| Crystal | Space group | Case | Method | Remark | Formation energy [eV per atom] | lab value |
|---|---|---|---|---|---|---|
| hexagonal CsMgCl3 | P63/mmc | - | DFT-LDA | doubtful: it includes the strain energy of another functional's geometry | -2.16 | - |
| rhombohedral BiSbSTe₂ | No. 160 | 2D form, 1-layer-thick film | optB88-vdW | doubtful: it includes the strain energy of another functional's geometry | -0.13 | - |
| monoclinic TiGeSi | No. 15 | - | GGA-PBE | doubtful: it includes the strain energy of another functional's geometry | -0.45 | - |
| rhombohedral ordered PdSbTe₀.₂₅Se₀.₇₅ | No. 146 | - | r²SCAN | - | -0.42 | - |
| NbMo2 | Fmmm | - | PET-OMAD-S (machine-learned potential) | - | -0.05 | - |
| triclinic TeSe₅ | No. 1 | - | PBE+D3 | doubtful: it includes the strain energy of another functional's geometry | 0.01 | - |
| 3C-silicon carbide | No. 216 | - | PBE+D3 | doubtful: it includes the strain energy of another functional's geometry | -0.29 | formation enthalpy -65 kJ/mol, or -0.337 eV/atom (β, 298.15 K) |
| karrooite (magnesium dititanate) | - | - | MACE-MPA-0+D3(BJ) (machine-learned potential) | - | -3.19 | formation enthalpy -2509 kJ/mol (298 K, NIST-JANAF thermochemical tables) |
| monoclinic Hf₄PtCd | No. 12 | - | r²SCAN | doubtful: it includes the strain energy of another functional's geometry | -0.42 | - |
| Ta2WMo2 | I4mm | - | GGA-PBEsol | - | -0.17 | - |
| monoclinic Si₅C₇ | No. 8 | - | DFT-LDA | doubtful: it includes the strain energy of another functional's geometry | 0.42 | - |
| Li4Cd2SiGeO8 | C2 | - | PBE+D3 | - | -2.00 | - |